PBEsol+SOC gives CoPt2Pd2 [I4/mmm] a net magnetic moment μ of 0.56 μB/atom.
PBEsol predicts that CrPt4Ni3 [#139] (-1.2% uniaxial strain along [001]) has a net magnetic moment μ of 0.46 μB/atom.
r²SCAN predicts that MgY2Ni9 [#160] (+1.5% biaxial strain in the (10-10) plane) has a net magnetic moment μ of 0.23 μB/atom.
PBEsol predicts that VCo6Ge [#123] (-1.5% biaxial strain in the (001) plane, other dimensions held) has a net magnetic moment μ of 0.54 μB/atom.
LDA gives ZrIrCo4 [#216] (+1.5% uniaxial strain along [001]) a net magnetic moment μ of 0.93 μB/atom.
r²SCAN gives YCr4C4 [#87] (remark: doubtful) a net magnetic moment μ of 0.42 μB/atom.
TM gives YCr2Si2 [#139] (-1% biaxial strain in the (001) plane) a net magnetic moment μ of 0.00 μB/atom.
HSE06 gives BaTiRuO6 [#149] a net magnetic moment μ of 0.22 μB/atom.
PBEsol predicts that KDyO2 [R-3m] has a net magnetic moment μ of 1.25 μB/atom.
r²SCAN predicts that RaMnTeO6 [#149] (at 6 GPa) has a net magnetic moment μ of 0.33 μB/atom.
LDA gives CePt [#221] a net magnetic moment μ of 0.32 μB/atom.
N12 predicts that BaPrAlO4 [#63] has a net magnetic moment μ of 0.29 μB/atom.
PBEsol predicts that InCuFe2S4 [#121] (-0.75% biaxial strain in the (001) plane) has a net magnetic moment μ of 0.00 μB/atom.
r²SCAN predicts that Rb2CoF4 [#139] (spins alternating (001) planes) has a net magnetic moment μ of 0.00 μB/atom.
TM predicts that AuCu3-type UAl3 (+2.25% uniaxial strain along [001]) (remark: not the ground state) has a net magnetic moment μ of 0.60 μB/atom.
WC gives PtCo [R-3m] (on the lattice of PtRu) a net magnetic moment μ of 1.09 μB/atom. Experimentally, unstrained PtCo (P4/mmm) has a saturation moment per atom of 1.2 μB (magnetization).
PBEsol gives HfVCSi [#160] a net magnetic moment μ of 0.09 μB/atom.
PBEsol gives Sr2RuRhO6 [R-3] a net magnetic moment μ of 0.29 μB/atom.
HSEsol predicts that Ca2NiN2 [#139] (+3.6% shear strain between [001] and [110]) has a net magnetic moment μ of 0.00 μB/atom.
TM gives GdSc2ZnN [#123] a net magnetic moment μ of 1.49 μB/atom.
r²SCAN predicts that TiMnFe2Ir2Al2 [#82] (remark: doubtful: the cells may be in different spin or electronic states, so their differences needn't come from the stated change) has a net magnetic moment μ of 0.86 μB/atom.
r²SCAN+rVV10 gives CoRuBr6 [C2/m] a net magnetic moment μ of 0.61 μB/atom.
PBEsol gives C4H12Cl2CoN20 [#104] (at 8 GPa) a net magnetic moment μ of 0.03 μB/atom.
LDA gives VPt2S6 [#164] a net magnetic moment μ of 0.12 μB/atom.